Q: What does r2SCANh give for Ba5Ta4O15 [P-3m1]?
A: The theoretical bandgap energy is 4.5 eV.
Experiment gives Ba5Ta4O15 (P-3m1) a band gap of 4.5 eV (powder, diffuse reflectance).

Q: What does HSE06 give for KAs4O6(N3) [P6/mmm]?
A: The theoretical bandgap energy is 4.1 eV.

Q: What does HSE06 give for YAlSe3 [Pm]?
A: The theoretical bandgap energy is 2.4 eV.

Q: What does HSE06 give for RbSrBr3 [Imma]?
A: The theoretical bandgap energy is 5.6 eV.

Task: estimate the HSE06 result for half-Heusler ScNiBi.
Answer: theoretical bandgap energy 0.3 eV

Task: estimate the HSE06 result for Ga2GeTe [I-42d].
Answer: theoretical bandgap energy 1.1 eV

Task: estimate the HSE06 result for Li2TiTeO6 [Pnn2].
Answer: theoretical bandgap energy 4.2 eV
When it is measured, the band gap is 3.67 eV.

Q: What does r2SCAN+U give for Hf2MoO6 [P-1]?
A: The theoretical bandgap energy is 1.5 eV.

Task: estimate the HSE06 result for GaGeO3 [P-31m].
Answer: theoretical bandgap energy 3.9 eV

Task: estimate the HSE06 result for SiC4H8Br4 [P-421c].
Answer: theoretical bandgap energy 5.5 eV

Task: estimate the DD-r2SCANH with spin-orbit coupling result for Cu2HgSiSeS3 [Cm].
Answer: theoretical bandgap energy 1.3 eV

Task: estimate the QSGW result for PbI2Cl2 [C2/c].
Answer: theoretical bandgap energy 3.5 eV

Task: estimate the HSE06 result for SrC4H4O6·H2O [P21].
Answer: theoretical bandgap energy 6.5 eV

Task: estimate the HSE06 result for ZnAlAsS [R3m].
Answer: theoretical bandgap energy 2.3 eV

Q: What does r2SCANh give for MgAl2SiN4 [I-42m]?
A: The theoretical bandgap energy is 4.5 eV.

Task: estimate the r²SCAN result for Ca2GeO4 [Pnma].
Answer: theoretical bandgap energy 4.3 eV

Q: What does HSE06 give for CuZn2GaTe4 [I-42m]?
A: The theoretical bandgap energy is 1.8 eV.

Task: estimate the HSE06 result for NaLiS [P4/nmm].
Answer: theoretical bandgap energy 4.2 eV

Task: estimate the HSE06 result for PdSeS [P212121].
Answer: theoretical bandgap energy 0.5 eV
Experiment gives PdSeS (PdS2 type) a band gap of 0.65 eV.

Task: estimate the HSE06 result for (NH4)2Cu(C2O4)2 [P21/c].
Answer: theoretical bandgap energy 4.3 eV

Task: estimate the r2SCANh result for Ba3Fe2O6 [I4/mmm].
Answer: theoretical bandgap energy 2.7 eV

Q: What does HSE06 give for In2SnTe [I-42d] (remark: without spin-orbit coupling)?
A: The theoretical bandgap energy is 0.2 eV.

Task: estimate the r²SCAN result for Sc5S7 [C2/m].
Answer: theoretical bandgap energy 0.0 eV

Q: What does HSE06 give for CuGaSeS [I212121]?
A: The theoretical bandgap energy is 1.7 eV.
As measured, CuGaSeS (I-42d) has a band gap of 2.08 eV (experimental value quoted from Samanta).